First-principles data

Sb8Te5S7 (Pm); HSE06+D3(BJ); calculated energy gap: 0.92 eV
Hg2GeSiAs4 (I-4); r2SCAN+rVV10+SOC (remark: doubtful: so small a gap may close between the k-points); calculated energy gap: 0.02 eV
AlSe (R-3m); r2SCAN+D3(BJ); calculated energy gap: 1.47 eV
Ag2InGaSe4 (I-4); PBE0; calculated energy gap: 1.81 eV; vs measured: AgGa0.5In0.5Se2 (alloy, I-42d): band gap 1.4 eV (optical transmission edge)
Y6AlGaN2 (Fm-3m), +2.25% shear strain between [110] and [001]; DFT (LDA); calculated energy gap: 0.00 eV
ZrO2 (Pbca), on the lattice of SnO2; DFT-HSE06; calculated energy gap: 5.59 eV; vs measured: unstrained ZrO2 (P21/c): band gap 5.5 eV
InAl4Sb3As2 (R3m); HISS+SOC; calculated energy gap: 1.17 eV
Er3InO (Pm-3m); HISS; calculated energy gap: 0.00 eV